First-principles data

Calculations on CrN (space group I4/mmm) (at 5 GPa) with GGA-PBE yield a volume of 8.7 Å³/atom. Experimentally, CrN (Fm-3m) at ambient pressure has a volume of 8.92 Å³/atom (diffraction).